First-principles data

crystal, space group, system, functional, remark, ω_max(Γ) [1/cm], measured
HfSSe, #156, -1.5% [1-100] uniaxial strain, rev-vdW-DF2, without LO-TO splitting, 305, -
Zn2LiO3, #15, -, MACE-MPA-0 (machine-learned potential), without LO-TO splitting, 423, -
SnEuO2Cl2, #99, -, MACE-MPA-0 (machine-learned potential), without LO-TO splitting, 486, -
PdPtMn2, #123, -, PET-OMat-S (machine-learned potential), not the ground state; without LO-TO splitting, 231, -
w-BN, P63mc, "+3% biaxial strain in the (0001) plane, other dimensions held", DFT (PBE), without LO-TO splitting, 1072, "unstrained BN (hexagonal, AA' stacking, P63/mmc): highest zone-centre phonon = 1367 cm⁻¹ (infrared spectroscopy)"
SnZnAu2Se4, #121, -, MACE-MPA-0 (machine-learned potential), without LO-TO splitting, 185, -
GaIn5Sb6, #6, -, PET-OMat-S (machine-learned potential), without LO-TO splitting, 185, -
Ti2LaKO6, #121, -, MACE-MPA-0 (machine-learned potential), without LO-TO splitting, 784, -